DFT results

formula, symmetry, case, theory, remark, result, expt.
CaMgPb2Sr2, "P2_1/c, No. 14", 2:2 superlattice, DFT (r2SCAN), -, formation energy -0.7 eV per atom, -
Bi2Cs2Pd, "Cmcm, No. 63", -, hybrid DFT (HSE06), -, volume 42 Å³ per atom, -
Ir2MgSn2, "Pmmn, No. 59", -, DFT (r2SCAN), -, density of states within about 0.4 eV of the Fermi level 0.374 states/eV per atom, -
FeMnNb, "Imma, No. 74", -, DFT (PBEsol), -, volume 12 Å³ per atom, -
GeSiY, "P6/mmm, No. 191", 1:1 superlattice, DFT-LDA, -, density of states within about 0.4 eV of the Fermi level 0.477 states/eV per atom, -
As2Au3CsKRb, "R3m, No. 160", 1:1 superlattice, DFT (r2SCAN), -, volume 30 Å³ per atom, -
In4Sb, P-3m1, -, DFT (PBEsol), "doubtful: differences from other cells or methods may come from unequal k-meshes, smearings or other settings", density of states within about 0.4 eV of the Fermi level 0.453 states/eV per atom, -
As2TaW, "P2_1/c, No. 14", 2:2 superlattice, DFT (r2SCAN), -, density of states within about 0.4 eV of the Fermi level 0.385 states/eV per atom, -
Co2Ir3Zn3, "Pmmn, No. 59", 2:2 superlattice, hybrid DFT (HSE06), doubtful: the cell isn't fully relaxed, volume 14 Å³ per atom, -
CoFe3Pt2, "P2/m, No. 10", -, PET-OMat-S (machine-learned potential), -, bulk modulus 205 GPa, -
Mn10FeCo, Cmmm, 1 + 1 superlattice, MACE-MPA-0 (machine-learned potential), -, bulk modulus 144 GPa, -
NbSSe, "R3m, No. 160", 4:4 superlattice, r2SCAN+D3(BJ), -, volume 21 Å³ per atom, -
IrCo2Ni2, P4/m, 1 + 1 superlattice, DFT (PBEsol), -, density 12.68 g/cm³; mean distance to the nearest neighbour 2.468 Å; lattice constant a 5.581 Å; lattice constant c 3.594 Å; mean distance from Ni to its 12 nearest neighbours 2.510 Å; mean distance from Co to its 12 nearest neighbours 2.510 Å, -
CaPb2Se3, "Immm, No. 71", -, DFT (r2SCAN), doubtful, hole mass (harmonic mean over directions) 0.269 m_e, -
CdMg2Ti, "P4/mmm, No. 123", -, hybrid DFT (HSE06), -, volume 20 Å³ per atom, -
NbRuIrCu, Pmmm, -, DFT (PBEsol), -, formation energy -0.2 eV per atom, -
AlGaNi2Sn, "P2/c, No. 13", 2:2 superlattice, r2SCAN+rVV10, -, volume 15 Å³ per atom, -
BeCdMgSSe2, "Pmn2_1, No. 31", 2:2 superlattice, DFT (r2SCAN), -, formation energy -1.0 eV per atom, -
BSiGeAs, I212121, 1 + 1 superlattice, DFT-LDA, doubtful: it includes the strain energy of another functional's geometry, formation energy 0.0 eV per atom, -
MgO3Zr, "R3c, No. 161", -, SCAN, doubtful: it includes the strain energy of another functional's geometry, formation energy -3.5 eV per atom, -
GeNi3Te2, -, two-dimensional crystal, rVV10, -, work function 4.5 eV, -
MnTi2, "I4/mmm, No. 139", -, DFT (PBEsol), -, density of states within about 0.4 eV of the Fermi level 1.373 states/eV per atom, -
TiPdSi, Pnma, -, mBEEF, -, calculated band gap 0.0 eV, -
ordered Ta2Mo0.5W0.5Fe, "P4/mmm, No. 123", 1:1 superlattice, MACE-MPA-0 (machine-learned potential), -, bulk modulus 274 GPa, -
AlAs, "P4_2/mnm, No. 136", -, hybrid DFT (HSE06), -, formation energy -0.6 eV per atom, "AlAs (cubic, F-43m): formation enthalpy -116.3 kJ/mol (298 K)"
NbIr3, Pm-3m, -, optPBE-vdW, -, volume 15 Å³ per atom, volume 14.72 Å³/atom (diffraction)
CaCoSi, "P4/nmm, No. 129", -, DFT-LDA, doubtful: it includes the strain energy of another functional's geometry, formation energy -0.6 eV per atom, -
C6Mo2Si3V, "P3m1, No. 156", -, PET-MAD-S 1.6 (machine-learned potential), -, volume 11 Å³ per atom, -
NaScS2, P3m1, -, hybrid DFT (HSE06), -, calculated band gap 2.7 eV, -
SrZrN2, R-3m, -, DFT (PBEsol), doubtful: the gap is so narrow that the bands may be inverted, mean electron effective mass 0.22 electron masses, -
LiAu2, Fd-3m, -, MS0, -, volume 18 Å³ per atom, -
IrSSn, "P2_1/c, No. 14", -, M08-HX, -, calculated band gap 3.3 eV, -